cubic Rb₂CuSbCl₆ (Fm-3m) by HSE06 -> calculated energy gap 1.63 eV
MgCd4O5 (I-4) by r²SCANh -> calculated energy gap 1.40 eV
orthorhombic-I ZrO2 (Pbca) by r²SCAN+rVV10 -> calculated energy gap 4.29 eV [lab value: ZrO2 (P21/c): band gap = 5.5 eV]
Ba2SrWO6 (P21/c) by PBEsol -> calculated energy gap 2.97 eV
PtGe2I6 (Fdd2) by HSE06 -> calculated energy gap 0.88 eV
orthorhombic CdSO₄ (Cmcm) by HSE06 -> calculated energy gap 5.12 eV
cubic Rb₂MgHgF₆ (Fm-3m) by DD-r²SCANH with spin-orbit coupling -> calculated energy gap 8.09 eV
Li6BiH2I (P63/mmc) by HSE06 -> calculated energy gap 2.04 eV
CeRh4In3 (P4/mmm) by PBE -> calculated energy gap 0.00 eV
orthorhombic ZrTa₂CoB₆ (Amm2) by r2SCAN -> calculated energy gap 0.00 eV
tetragonal Ba₂LuO₃F (P4/nmm) by HSEsol -> calculated energy gap 4.74 eV
orthorhombic CsCuHfSe₃ (Cmcm) by PBE -> calculated energy gap 0.40 eV [lab value: band gap = 1.2 eV (powder, diffuse reflectance)]
SmRh3B (Pm-3m) by r2SCAN (remark: 4f levels left out) -> calculated energy gap 0.00 eV
tetragonal Cr₂OS₂ (P4/mmm) by PBE -> calculated energy gap 0.18 eV
tetragonal SrHf₄O₉ (I-4) by evGW0 -> calculated energy gap 6.18 eV
orthorhombic SrLuCuS₃ (Cmcm) by HSEsol -> calculated energy gap 2.15 eV
Te2Cl (Pnma) by HSEsol -> calculated energy gap 0.97 eV
orthorhombic Ta₃V₂OsIr₂ (Pmm2) by r2SCAN -> calculated energy gap 0.00 eV
trigonal MgGa₂Te₂Br₂ (P3m1) by HSE06 -> calculated energy gap 2.18 eV
rhombohedral Ta₂Mo₂O₁₁ (R-3m) by r2SCAN -> calculated energy gap 3.10 eV
orthorhombic Cu₂B₂SeS₃ (P222₁) by HSE06 -> calculated energy gap 2.68 eV
rhombohedral MgHfO₃ (R-3) by PBE0 -> calculated energy gap 7.53 eV
tetragonal BaCrO₃ (I4/mcm) by r2SCAN -> calculated energy gap 0.08 eV
trigonal Sn₂IF₃ (P-3m1) by HSE06 -> calculated energy gap 2.96 eV